Relaxed structures from a DFT study of Pt on Sb's site in Sb2Te3 (R-3m)

They can include metastable forms and reference structures, such as a clean host or a free molecule. Learned potentials proposed many of the starting structures, and made any amorphous part.

A periodic cell (PtSb19Te30, charge +1), relaxed in r2SCAN+rVV10 with forces of up to 0.13 eV/Å left:
50
Lattice="10.7161 -3.7122 0 -4.2864 2.4748 -10.3073 0 14.8487 0" pbc="T T T"
Te -2.157 6.213 -10.252
Te 2.14 6.164 -10.279
Te 6.445 6.191 -10.262
Te 0.007 9.883 -10.291
Te 4.278 9.904 -10.304
Te 0.154 2.368 -10.192
Te 4.117 2.376 -10.186
Te 2.153 13.784 -10.213
Pt 2.118 1.218 -8.633
Sb 0.029 12.351 -8.353
Sb 4.273 12.354 -8.368
Sb -2.139 16.1 -8.358
Sb 6.387 1.255 -8.319
Sb -0.026 4.916 -8.318
Sb 4.297 4.934 -8.336
Sb 2.155 8.643 -8.297
Sb 6.449 8.701 -8.267
Sb -2.109 8.654 -8.243
Te 3.976 0.156 -6.91
Te 2.123 3.336 -6.912
Te 0.241 14.973 -6.931
Te -2.182 3.707 -6.598
Te 6.406 3.72 -6.606
Te 0.02 7.395 -6.574
Te 4.269 7.423 -6.605
Te -2.126 11.229 -6.563
Te 2.129 11.158 -6.628
Te 6.412 11.193 -6.599
Te 6.422 -1.201 -3.765
Te 4.288 2.517 -3.655
Te 6.45 6.172 -3.654
Te 4.29 9.871 -3.706
Te 8.618 9.899 -3.736
Te 2.155 13.626 -3.693
Te 0.055 2.495 -3.629
Te 8.597 2.472 -3.635
Te 2.145 6.149 -3.629
Te 0.016 9.86 -3.643
Sb 4.286 12.375 -2.058
Sb 8.583 -2.48 -2.018
Sb 2.123 1.245 -1.982
Sb 6.417 1.265 -1.986
Sb 6.437 8.642 -2.044
Sb 0.001 12.367 -1.966
Sb 4.272 4.949 -1.884
Sb 0.02 5.034 -1.92
Sb 8.573 4.961 -1.903
Sb 2.139 8.696 -1.923
Te -0.007 0.022 -0.029
Te 2.145 11.16 -0.015

A periodic cell (PtSb19Te30, charge -1), relaxed in r2SCAN+rVV10 with forces of up to 0.14 eV/Å left:
50
Lattice="10.7161 -3.7122 0 -4.2864 2.4748 -10.3073 0 14.8487 0" pbc="T T T"
Te -2.148 6.201 -10.263
Te 2.147 6.166 -10.304
Te 6.417 6.193 -10.294
Te 4.089 2.346 -10.104
Te 0.217 2.359 -10.119
Pt 2.14 1.317 -8.477
Sb 0.022 12.391 -8.395
Sb 4.276 12.391 -8.39
Sb -2.075 16.104 -8.389
Sb 6.384 1.278 -8.335
Sb -2.17 8.713 -8.297
Sb 2.123 8.678 -8.335
Sb 6.417 8.718 -8.333
Sb 0.02 4.972 -8.226
Sb 4.235 4.976 -8.23
Te 3.985 0.169 -6.896
Te 0.269 14.99 -6.931
Te 2.117 3.667 -6.682
Te 2.123 11.169 -6.669
Te 6.397 11.192 -6.655
Te -2.132 3.678 -6.599
Te 6.402 3.73 -6.596
Te -0.033 7.488 -6.581
Te 4.257 7.476 -6.591
Te -2.142 11.251 -6.615
Te 6.422 -1.232 -3.731
Te 4.32 2.442 -3.656
Te 8.62 2.41 -3.667
Te 2.161 6.098 -3.703
Te 6.449 6.105 -3.707
Te 0.011 9.857 -3.701
Te 4.287 9.866 -3.7
Te 8.621 9.908 -3.732
Te 2.158 13.641 -3.675
Te 0.077 2.466 -3.606
Sb 8.569 -2.475 -1.962
Sb 6.463 1.244 -1.983
Sb 4.338 4.965 -1.97
Sb 8.52 4.98 -1.974
Sb 2.12 8.659 -2.002
Sb -0.013 12.386 -2.023
Sb 4.267 12.383 -2.002
Sb 2.15 1.277 -1.933
Sb 0.055 5.014 -1.941
Sb 6.427 8.811 -1.9
Te 0.002 0.007 -0.028
Te 4.282 7.418 -0.008
Te 8.553 7.428 -0.032
Te 2.139 11.132 -0.042
Te 6.436 11.197 -0.038

A periodic cell (PtSb19Te30, charge -1, atomic moments summing to 1.3 μB), relaxed in r2SCAN+rVV10 with forces of up to 0.10 eV/Å left:
50
Lattice="10.7161 -3.7122 0 -4.2864 2.4748 -10.3073 0 14.8487 0" pbc="T T T"
Te -2.16 6.211 -10.271
Te 2.137 6.183 -10.3
Te 6.417 6.196 -10.289
Te 0.114 2.395 -10.228
Te 4.113 2.385 -10.184
Te 2.14 13.781 -10.243
Pt 2.121 1.21 -8.55
Sb 0.022 12.399 -8.394
Sb 4.269 12.385 -8.369
Sb -2.124 16.084 -8.368
Sb 6.385 1.247 -8.326
Sb -0.009 4.908 -8.315
Sb 4.262 4.931 -8.313
Sb -2.143 8.678 -8.268
Sb 2.141 8.664 -8.323
Sb 6.428 8.69 -8.321
Te 4.055 0.114 -6.869
Te 2.11 3.406 -6.883
Te 0.169 14.951 -6.9
Te 2.109 11.187 -6.65
Te -2.174 3.703 -6.615
Te 6.397 3.727 -6.6
Te -0.009 7.425 -6.6
Te 4.24 7.442 -6.613
Te -2.159 11.233 -6.606
Te 6.411 11.184 -6.635
Te 6.406 -1.209 -3.745
Te 4.299 2.486 -3.66
Te 8.592 2.461 -3.664
Te 6.424 6.175 -3.672
Te 0.012 9.873 -3.696
Te 4.282 9.879 -3.713
Te 8.604 9.933 -3.744
Te 2.145 13.662 -3.697
Te 0.043 2.514 -3.638
Te 2.119 6.126 -3.646
Sb 8.599 -2.454 -2.012
Sb 6.436 1.256 -1.981
Sb 2.116 8.653 -1.97
Sb 6.434 8.733 -1.978
Sb -0.001 12.389 -2.029
Sb 4.28 12.38 -2.04
Sb 2.2 1.237 -1.886
Sb -0.044 4.935 -1.897
Sb 4.278 4.964 -1.941
Sb 8.552 4.965 -1.939
Te 10.694 -3.687 -0.041
Te 4.28 7.426 -0.01
Te 8.547 7.441 -0.027
Te 2.123 11.154 -0.035

A periodic cell (PtSb19Te30, atomic moments summing to 0.7 μB), relaxed in r2SCAN+rVV10 with forces of up to 0.14 eV/Å left:
50
Lattice="10.7161 -3.7122 0 -4.2864 2.4748 -10.3073 0 14.8487 0" pbc="T T T"
Te -2.15 6.216 -10.254
Te 2.146 6.171 -10.294
Te 6.428 6.198 -10.277
Te 2.151 13.726 -10.293
Te 0.186 2.372 -10.15
Te 4.109 2.372 -10.151
Pt 2.137 1.247 -8.576
Sb 0.023 12.376 -8.377
Sb 4.28 12.373 -8.394
Sb -2.11 16.112 -8.368
Sb 6.382 1.273 -8.324
Sb -0.002 4.945 -8.272
Sb 4.271 4.954 -8.282
Sb -2.143 8.687 -8.271
Sb 2.133 8.662 -8.315
Sb 6.433 8.715 -8.293
Te 3.983 0.154 -6.898
Te 0.248 14.98 -6.934
Te 2.122 3.474 -6.827
Te 2.127 11.173 -6.657
Te -2.155 3.701 -6.592
Te 6.406 3.735 -6.592
Te -0.009 7.447 -6.574
Te 4.257 7.456 -6.596
Te -2.139 11.249 -6.587
Te 6.404 11.195 -6.621
Te 6.428 -1.209 -3.746
Te 8.62 2.441 -3.657
Te 4.307 2.483 -3.656
Te 2.151 6.137 -3.652
Te 6.448 6.148 -3.688
Te 0.006 9.882 -3.675
Te 4.29 9.889 -3.694
Te 8.611 9.921 -3.723
Te 2.157 13.647 -3.686
Te 0.08 2.494 -3.619
Sb 8.583 -2.472 -1.995
Sb 2.143 1.262 -1.961
Sb 6.447 1.263 -1.987
Sb 8.538 4.974 -1.961
Sb 2.12 8.696 -1.954
Sb 6.433 8.746 -1.955
Sb -0.006 12.391 -1.99
Sb 4.277 12.388 -2.03
Sb 0.043 5.024 -1.916
Sb 4.314 4.966 -1.935
Te 0.001 0.027 -0.026
Te 4.285 7.422 -0.001
Te 8.554 7.431 -0.024
Te 2.139 11.162 -0.029

A periodic cell (PtSb19Te30, charge -1), relaxed in r2SCAN+rVV10 with forces of up to 0.11 eV/Å left:
50
Lattice="10.7161 -3.7122 0 -4.2864 2.4748 -10.3073 0 14.8487 0" pbc="T T T"
Te -2.138 6.175 -10.269
Te 6.404 6.166 -10.295
Te 0.246 2.332 -10.082
Te 4.082 2.319 -10.089
Pt 2.159 1.203 -8.549
Sb 0.02 12.355 -8.379
Sb 4.302 12.36 -8.386
Sb -2.057 16.077 -8.385
Sb 6.398 1.244 -8.332
Sb 2.118 8.639 -8.329
Sb -2.177 8.672 -8.327
Sb 6.413 8.684 -8.324
Sb 0.041 4.928 -8.187
Sb 4.223 4.913 -8.231
Te 3.988 0.139 -6.914
Te 0.303 14.979 -6.94
Te 2.13 11.132 -6.672
Te -2.137 3.651 -6.579
Te 6.399 3.698 -6.6
Te 2.116 3.778 -6.552
Te -0.051 7.478 -6.589
Te 4.261 7.451 -6.613
Te -2.146 11.212 -6.623
Te 6.399 11.159 -6.643
Te 6.435 -1.264 -3.725
Te 4.33 2.4 -3.663
Te 8.624 2.375 -3.666
Te 2.161 6.114 -3.714
Te 6.443 6.05 -3.748
Te -0.002 9.848 -3.682
Te 4.279 9.868 -3.672
Te 8.616 9.882 -3.72
Te 2.156 13.602 -3.682
Te 0.086 2.424 -3.617
Sb 8.58 -2.517 -1.976
Sb 2.15 1.235 -1.96
Sb 6.471 1.212 -1.971
Sb 4.34 4.929 -2
Sb 8.501 4.944 -2.004
Sb 2.12 8.629 -1.981
Sb -0.013 12.349 -1.991
Sb 4.266 12.355 -1.993
Sb 0.082 4.993 -1.945
Sb 6.424 8.764 -1.891
Te 6.445 11.112 -0.073
Te 6.423 3.659 -0.001
Te 4.278 7.387 -0.011
Te 8.553 7.393 -0.031
Te 2.143 11.114 -0.033
Te 0.011 14.833 -0.019

A periodic cell (PtSb19Te30, charge -1), relaxed in r2SCAN+rVV10 with forces of up to 0.12 eV/Å left:
50
Lattice="10.7161 -3.7122 0 -4.2864 2.4748 -10.3073 0 14.8487 0" pbc="T T T"
Te -2.14 6.172 -10.277
Te 6.386 6.173 -10.303
Te 0.228 2.335 -10.104
Te 4.065 2.316 -10.106
Pt 2.142 1.116 -8.65
Sb 0.006 12.362 -8.385
Sb 4.29 12.362 -8.409
Sb -2.078 16.088 -8.393
Sb 6.392 1.253 -8.341
Sb 2.112 8.643 -8.334
Sb -2.187 8.672 -8.338
Sb 6.4 8.692 -8.341
Sb 0.044 4.923 -8.183
Sb 4.202 4.903 -8.221
Te 3.965 0.146 -6.955
Te 0.298 14.994 -6.966
Te 2.113 11.142 -6.684
Te 6.38 11.172 -6.651
Te -2.154 3.659 -6.585
Te 6.389 3.698 -6.602
Te -0.068 7.486 -6.601
Te 4.258 7.461 -6.623
Te -2.16 11.218 -6.638
Te 2.109 3.846 -6.496
Te 6.428 6.03 -3.772
Te 6.422 -1.256 -3.736
Te 4.314 2.401 -3.664
Te 8.621 2.374 -3.67
Te 2.153 6.157 -3.692
Te -0.019 9.849 -3.683
Te 4.267 9.872 -3.674
Te 8.602 9.885 -3.736
Te 2.142 13.606 -3.698
Te 0.078 2.426 -3.627
Sb 8.571 -2.524 -1.996
Sb 2.145 1.228 -1.975
Sb 6.462 1.21 -1.971
Sb 4.332 4.927 -1.995
Sb 8.488 4.936 -2.021
Sb 0.079 4.985 -1.951
Sb 2.097 8.631 -1.955
Sb -0.028 12.347 -2
Sb 4.254 12.351 -2.023
Sb 6.407 8.751 -1.919
Te 6.429 11.095 -0.11
Te 6.409 3.663 -0.003
Te 4.268 7.396 -0.019
Te 8.539 7.398 -0.044
Te 2.129 11.136 -0.037
Te -0.004 14.84 -0.032

A periodic cell (PtSb37Te57, charge +1), relaxed in r2SCAN+rVV10:
95
Lattice="-4.2864 9.8991 -10.3073 -15.0026 3.7122 0 -4.2864 12.3739 10.3073" pbc="T T T"
Sb -17.156 12.364 -8.333
Sb -12.877 12.364 -8.348
Sb -8.586 12.368 -8.336
Te -4.289 7.421 -6.661
Te -14.998 11.128 -6.664
Te -10.715 11.128 -6.661
Te -6.433 11.138 -6.662
Te -12.85 14.849 -6.675
Te -8.577 14.848 -6.669
Te -17.146 14.852 -6.659
Te -17.141 9.896 -3.668
Te -4.297 9.9 -3.67
Te -6.435 13.627 -3.658
Te -12.838 17.326 -3.705
Te -10.714 6.187 -3.648
Te -6.431 6.189 -3.646
Te -12.847 9.905 -3.636
Te -8.564 9.902 -3.645
Te -14.995 13.604 -3.648
Te -10.694 13.611 -3.628
Te -17.15 17.317 -3.647
Te -8.567 17.329 -3.631
Sb -4.274 4.935 -2.005
Sb -12.846 4.961 -1.969
Sb -8.569 4.953 -1.954
Sb -14.978 8.668 -1.963
Sb -10.701 8.663 -1.957
Sb -6.42 8.667 -1.975
Sb -17.134 12.359 -2.01
Sb -8.596 12.406 -2.02
Sb -19.301 16.104 -1.997
Sb -14.987 16.097 -2.004
Sb -17.148 19.814 -1.956
Sb -12.84 19.836 -1.961
Sb -8.553 19.815 -1.959
Sb -12.863 12.361 -1.919
Sb -10.681 16.123 -1.921
Sb -6.412 16.112 -1.948
Te -15.003 3.723 0.009
Te -10.716 3.714 0.002
Te -6.425 3.716 -0.01
Te -2.148 3.713 -0.011
Te -12.857 7.428 -0.005
Te -8.565 7.428 -0.003
Te -15.011 11.134 -0.022
Te -10.713 11.143 -0.005
Te -12.86 14.848 0.003
Te -8.583 14.839 0.001
Te -19.293 18.554 -0.016
Te -15.011 18.566 -0.014
Te -10.723 18.56 0.01
Te -21.438 22.272 0.008
Te -17.155 22.273 -0.009
Te -12.871 22.268 0.001
Te -4.289 7.624 0.12
Te -6.253 11.023 0.136
Te -17.292 14.763 0.089
Pt -4.279 9.896 1.658
Sb -6.44 6.161 1.928
Sb -17.185 9.887 1.93
Sb -8.595 9.9 1.935
Sb -15.013 13.615 1.946
Sb -6.449 13.573 1.942
Sb -17.154 17.322 1.939
Sb -15.021 6.191 1.968
Sb -10.732 6.183 1.963
Sb -12.884 9.897 1.969
Sb -10.743 13.602 1.984
Sb -12.875 17.319 1.968
Sb -8.586 17.304 1.973
Sb -19.316 21.007 1.974
Sb -15.027 21.022 1.972
Sb -10.733 21.031 1.971
Te -17.435 12.525 3.341
Te -19.297 15.746 3.344
Te -6.155 8.811 3.374
Te -15.021 8.697 3.643
Te -10.716 8.666 3.633
Te -8.575 12.37 3.643
Te -15.022 16.077 3.632
Te -12.869 19.796 3.649
Te -12.889 12.363 3.665
Te -10.734 16.092 3.658
Te -6.417 16.065 3.654
Te -17.169 19.779 3.664
Te -15.028 11.154 6.662
Te -10.714 11.152 6.655
Te -6.424 11.163 6.67
Te -17.163 14.85 6.66
Te -12.869 14.854 6.66
Te -8.579 14.891 6.684
Te -19.294 18.543 6.656
Sb -15.002 13.63 8.343
Sb -10.739 13.605 8.36
Sb -6.396 13.623 8.372

A periodic cell (PtSb37Te57, atomic moments summing to 0.7 μB), relaxed in r2SCAN+rVV10:
95
Lattice="-4.2864 9.8991 -10.3073 -15.0026 3.7122 0 -4.2864 12.3739 10.3073" pbc="T T T"
Te -19.282 13.617 -10.295
Sb -17.155 12.375 -8.338
Sb -12.866 12.371 -8.346
Sb -8.577 12.359 -8.341
Te -4.28 7.419 -6.652
Te -14.986 11.141 -6.658
Te -10.702 11.131 -6.661
Te -6.423 11.14 -6.659
Te -8.569 14.849 -6.677
Te -17.141 14.855 -6.658
Te -12.828 14.867 -6.679
Te -17.138 9.895 -3.653
Te -4.285 9.907 -3.652
Te -12.847 17.304 -3.677
Te -10.707 6.18 -3.65
Te -6.41 6.191 -3.633
Te -12.841 9.902 -3.64
Te -8.551 9.903 -3.64
Te -14.989 13.6 -3.641
Te -10.671 13.596 -3.612
Te -6.419 13.617 -3.631
Te -17.146 17.303 -3.622
Te -8.561 17.317 -3.617
Sb -12.85 4.952 -1.973
Sb -8.551 4.957 -1.964
Sb -14.977 8.649 -1.979
Sb -10.694 8.661 -1.961
Sb -6.407 8.67 -1.958
Sb -17.129 12.358 -1.988
Sb -8.575 12.391 -1.988
Sb -19.286 16.097 -1.955
Sb -14.981 16.084 -1.979
Sb -12.845 19.812 -1.953
Sb -8.553 19.81 -1.957
Sb -4.264 5.029 -1.907
Sb -12.853 12.358 -1.917
Sb -10.668 16.099 -1.895
Sb -6.402 16.105 -1.93
Sb -17.128 19.807 -1.936
Te -10.709 3.711 0.002
Te -6.416 3.701 -0.019
Te -2.135 3.701 -0.018
Te -12.85 7.42 -0.006
Te -8.56 7.423 -0.007
Te -4.282 7.517 0.029
Te -14.995 11.122 -0.022
Te -10.703 11.135 0
Te -12.848 14.839 0.018
Te -8.573 14.837 0.016
Te -19.285 18.55 0.015
Te -15.005 18.559 0.005
Te -10.716 18.556 0.021
Te -21.427 22.269 0.021
Te -17.143 22.269 0.01
Te -12.859 22.26 -0.001
Te -17.314 14.745 0.145
Te -6.228 11.015 0.17
Pt -4.273 9.909 1.716
Sb -6.421 6.17 1.92
Sb -17.183 9.891 1.918
Sb -8.556 9.907 1.942
Sb -15.014 6.187 1.96
Sb -10.721 6.188 1.964
Sb -12.868 9.888 1.977
Sb -15.028 13.598 1.957
Sb -10.727 13.592 2.001
Sb -6.41 13.587 2.003
Sb -17.173 17.32 2.005
Sb -12.877 17.31 1.981
Sb -8.575 17.305 1.985
Sb -19.294 21.025 1.976
Sb -15.02 21.017 1.972
Sb -10.72 21.027 1.975
Te -17.43 12.515 3.349
Te -6.137 8.804 3.372
Te -19.287 15.881 3.463
Te -15.025 8.693 3.633
Te -10.702 8.656 3.637
Te -12.883 12.349 3.673
Te -8.56 12.352 3.666
Te -15.015 16.059 3.656
Te -10.723 16.082 3.67
Te -6.414 16.083 3.674
Te -17.147 19.8 3.682
Te -12.857 19.793 3.655
Te -19.288 18.526 6.637
Te -15.015 11.145 6.681
Te -10.717 11.114 6.657
Te -6.417 11.131 6.67
Te -17.153 14.839 6.662
Te -12.858 14.847 6.656
Te -8.566 14.852 6.664
Sb -14.985 13.624 8.348
Sb -10.682 13.622 8.319
Sb -6.428 13.624 8.334

A periodic cell (PtSb37Te57, charge +1), relaxed in r2SCAN+rVV10:
95
Lattice="-4.2864 9.8991 -10.3073 -15.0026 3.7122 0 -4.2864 12.3739 10.3073" pbc="T T T"
Te -4.288 9.906 -10.298
Sb -17.145 12.371 -8.308
Sb -12.864 12.382 -8.323
Sb -8.582 12.375 -8.315
Te -4.292 7.422 -6.622
Te -15.001 11.131 -6.622
Te -10.723 11.128 -6.624
Te -6.436 11.144 -6.622
Te -17.151 14.855 -6.614
Te -12.85 14.875 -6.61
Te -8.576 14.86 -6.634
Te -10.716 6.186 -3.684
Te -6.432 6.186 -3.69
Te -17.142 9.897 -3.698
Te -12.856 9.899 -3.683
Te -8.572 9.9 -3.692
Te -4.287 9.899 -3.706
Te -14.982 13.607 -3.697
Te -10.684 13.607 -3.672
Te -6.427 13.619 -3.691
Te -17.139 17.32 -3.705
Te -12.848 17.325 -3.672
Te -8.586 17.332 -3.676
Sb -12.854 4.949 -1.988
Sb -8.581 4.945 -1.973
Sb -4.285 4.922 -2.032
Sb -14.99 8.653 -1.989
Sb -10.72 8.66 -1.979
Sb -6.435 8.657 -2.003
Sb -17.141 12.373 -2.013
Sb -8.595 12.393 -2.035
Sb -19.29 16.092 -2.007
Sb -14.973 16.105 -2.045
Sb -6.432 16.108 -1.972
Sb -17.154 19.807 -1.985
Sb -12.855 19.833 -1.967
Sb -8.567 19.806 -1.981
Sb -12.865 12.358 -1.943
Sb -10.688 16.107 -1.934
Te -10.714 3.715 0.008
Te -6.423 3.718 -0.009
Te -2.151 3.713 -0.011
Te -12.858 7.43 -0.003
Te -8.571 7.428 -0.004
Te -15.002 11.13 -0.024
Te -10.711 11.145 -0.006
Te -8.583 14.836 0.003
Te -12.871 14.855 -0.009
Te -19.292 18.559 -0.021
Te -15.012 18.552 -0.024
Te -10.723 18.557 0.008
Te -21.439 22.273 0.006
Te -17.156 22.276 -0.01
Te -12.872 22.27 0.008
Te -4.282 7.633 0.123
Te -6.25 11.034 0.129
Te -17.317 14.748 0.115
Pt -4.291 9.899 1.692
Sb -6.423 6.189 1.945
Sb -17.144 17.309 1.944
Sb -15.012 6.201 1.985
Sb -10.721 6.191 1.994
Sb -17.171 9.897 1.958
Sb -12.865 9.903 1.996
Sb -8.568 9.905 1.957
Sb -15.016 13.628 1.953
Sb -10.739 13.61 1.994
Sb -6.439 13.582 1.957
Sb -12.864 17.324 1.989
Sb -8.575 17.31 1.988
Sb -19.306 21.011 1.996
Sb -15.021 21.022 1.986
Sb -10.722 21.042 1.994
Te -6.155 8.822 3.373
Te -17.427 12.53 3.376
Te -19.291 15.765 3.377
Te -15.017 8.696 3.694
Te -10.698 8.663 3.699
Te -12.903 12.374 3.695
Te -8.577 12.374 3.677
Te -15.026 16.08 3.67
Te -10.73 16.088 3.69
Te -6.417 16.059 3.692
Te -17.175 19.764 3.691
Te -12.874 19.8 3.684
Te -6.432 11.138 6.628
Te -15.037 11.156 6.608
Te -10.712 11.15 6.617
Te -17.159 14.848 6.618
Te -12.866 14.849 6.627
Te -8.571 14.873 6.642
Te -19.287 18.519 6.614
Sb -15.015 13.621 8.321
Sb -10.745 13.603 8.35
Sb -6.406 13.602 8.355

A periodic cell (PtSb37Te57, charge -1), relaxed in r2SCAN+rVV10:
95
Lattice="-4.2864 9.8991 -10.3073 -15.0026 3.7122 0 -4.2864 12.3739 10.3073" pbc="T T T"
Sb -17.157 12.423 -8.345
Sb -12.855 12.416 -8.324
Sb -8.583 12.374 -8.345
Te -4.284 7.444 -6.621
Te -14.985 11.177 -6.629
Te -10.706 11.157 -6.636
Te -6.438 11.153 -6.633
Te -17.152 14.872 -6.626
Te -12.823 14.908 -6.623
Te -8.569 14.86 -6.641
Te -10.712 6.194 -3.682
Te -6.413 6.219 -3.672
Te -17.136 9.934 -3.667
Te -12.848 9.916 -3.662
Te -8.557 9.915 -3.673
Te -4.272 9.927 -3.657
Te -14.964 13.609 -3.668
Te -10.655 13.596 -3.623
Te -6.402 13.614 -3.637
Te -17.141 17.304 -3.64
Te -12.855 17.284 -3.616
Te -8.568 17.308 -3.633
Sb -12.868 4.958 -1.99
Sb -8.551 4.977 -1.992
Sb -15.018 8.639 -1.999
Sb -10.716 8.673 -1.971
Sb -6.412 8.688 -1.952
Sb -17.128 12.392 -1.963
Sb -8.568 12.387 -2.001
Sb -14.957 16.084 -2.005
Sb -8.582 19.8 -1.987
Sb -4.285 5.071 -1.895
Sb -12.857 12.343 -1.9
Sb -19.266 16.099 -1.925
Sb -10.653 16.063 -1.855
Sb -6.415 16.101 -1.907
Sb -17.138 19.815 -1.936
Sb -12.883 19.782 -1.921
Te -4.274 7.399 -0.074
Te -14.999 3.727 0.012
Te -10.714 3.728 -0.007
Te -6.418 3.698 -0.04
Te -2.141 3.693 -0.033
Te -12.852 7.434 0.004
Te -8.564 7.423 -0.011
Te -14.994 11.147 0.007
Te -10.7 11.136 0.016
Te -12.848 14.846 0.04
Te -8.557 14.827 0.05
Te -15.015 18.55 0.025
Te -10.723 18.56 0.024
Te -21.423 22.278 0.028
Te -17.143 22.286 0.017
Te -12.845 22.286 -0.022
Te -19.291 18.555 0.057
Te -6.186 11.004 0.235
Te -17.372 14.726 0.237
Pt -4.282 9.828 1.714
Sb -6.413 6.205 1.933
Sb -15.024 6.21 1.958
Sb -10.725 6.228 1.987
Sb -17.169 9.894 1.968
Sb -12.841 9.907 2.013
Sb -8.498 9.93 1.973
Sb -15.048 13.597 1.965
Sb -10.715 13.596 2.042
Sb -12.881 17.31 2.012
Sb -8.562 17.316 2.013
Sb -15.003 21.033 1.974
Sb -10.713 21.045 1.989
Sb -19.266 21.085 1.978
Sb -6.333 13.611 2.147
Sb -17.218 17.31 2.139
Te -6.112 8.811 3.362
Te -17.453 12.527 3.366
Te -10.703 8.648 3.709
Te -15.033 8.7 3.689
Te -8.552 12.323 3.738
Te -12.893 12.356 3.724
Te -15.024 16.066 3.725
Te -10.719 16.076 3.722
Te -6.436 16.135 3.729
Te -12.855 19.81 3.69
Te -17.118 19.86 3.713
Te -19.28 16.204 3.841
Te -8.57 14.748 6.536
Te -10.732 11.078 6.634
Te -6.426 11.063 6.62
Te -17.149 14.842 6.621
Te -12.848 14.848 6.608
Te -19.284 18.59 6.584
Te -15.023 11.143 6.652
Sb -6.475 13.616 8.247
Sb -14.986 13.63 8.332
Sb -10.657 13.635 8.253

A periodic cell (PtSb37Te57, atomic moments summing to 0.7 μB), relaxed in r2SCAN+rVV10:
95
Lattice="-4.2864 9.8991 -10.3073 -15.0026 3.7122 0 -4.2864 12.3739 10.3073" pbc="T T T"
Te -19.285 13.614 -10.295
Sb -17.145 12.386 -8.324
Sb -12.857 12.385 -8.323
Sb -8.574 12.367 -8.323
Te -4.281 7.424 -6.618
Te -14.991 11.143 -6.621
Te -10.708 11.13 -6.627
Te -6.428 11.141 -6.621
Te -17.142 14.857 -6.615
Te -12.829 14.882 -6.617
Te -8.565 14.856 -6.639
Te -10.706 6.179 -3.683
Te -6.412 6.188 -3.672
Te -17.14 9.903 -3.679
Te -12.846 9.897 -3.681
Te -8.556 9.9 -3.682
Te -4.277 9.905 -3.688
Te -14.971 13.605 -3.684
Te -10.665 13.598 -3.653
Te -6.412 13.61 -3.669
Te -17.136 17.312 -3.678
Te -12.848 17.3 -3.653
Te -8.575 17.317 -3.662
Sb -12.859 4.942 -1.991
Sb -8.561 4.949 -1.98
Sb -14.992 8.642 -1.999
Sb -10.71 8.658 -1.978
Sb -6.417 8.662 -1.98
Sb -17.134 12.374 -1.991
Sb -8.577 12.384 -2.009
Sb -19.276 16.088 -1.97
Sb -14.967 16.091 -2.019
Sb -6.422 16.099 -1.956
Sb -17.138 19.806 -1.966
Sb -12.86 19.805 -1.96
Sb -8.57 19.8 -1.981
Sb -4.276 5.023 -1.921
Sb -12.853 12.352 -1.936
Sb -10.674 16.086 -1.907
Te -10.707 3.712 0.005
Te -6.415 3.702 -0.016
Te -2.136 3.696 -0.019
Te -12.85 7.422 -0.003
Te -8.563 7.422 -0.007
Te -4.274 7.515 0.027
Te -14.991 11.122 -0.02
Te -10.701 11.136 0.001
Te -12.856 14.842 0.007
Te -8.573 14.831 0.016
Te -15.006 18.546 -0.006
Te -19.286 18.556 0.008
Te -10.717 18.553 0.018
Te -21.428 22.268 0.018
Te -17.143 22.271 0.011
Te -12.859 22.265 0.002
Te -6.219 11.019 0.174
Te -17.333 14.734 0.165
Pt -4.283 9.913 1.75
Sb -6.407 6.194 1.94
Sb -17.171 9.897 1.947
Sb -15.005 6.197 1.981
Sb -10.71 6.197 1.992
Sb -12.85 9.895 2.003
Sb -8.534 9.91 1.967
Sb -15.03 13.61 1.963
Sb -10.723 13.597 2.013
Sb -6.4 13.596 2.022
Sb -17.164 17.311 2.002
Sb -12.863 17.313 2
Sb -8.565 17.307 2.001
Sb -19.284 21.035 1.994
Sb -15.013 21.018 1.985
Sb -10.711 21.037 1.994
Te -6.144 8.808 3.381
Te -17.429 12.52 3.381
Te -19.283 15.901 3.508
Te -15.019 8.695 3.687
Te -10.689 8.651 3.702
Te -12.897 12.358 3.705
Te -8.561 12.353 3.703
Te -15.021 16.066 3.687
Te -10.72 16.076 3.705
Te -6.416 16.078 3.712
Te -17.154 19.786 3.707
Te -12.858 19.794 3.69
Te -15.026 11.146 6.623
Te -10.71 11.117 6.621
Te -6.427 11.099 6.619
Te -17.148 14.833 6.621
Te -12.851 14.841 6.62
Te -8.566 14.841 6.626
Te -19.286 18.521 6.597
Sb -14.995 13.614 8.328
Sb -10.692 13.62 8.308
Sb -6.443 13.606 8.306
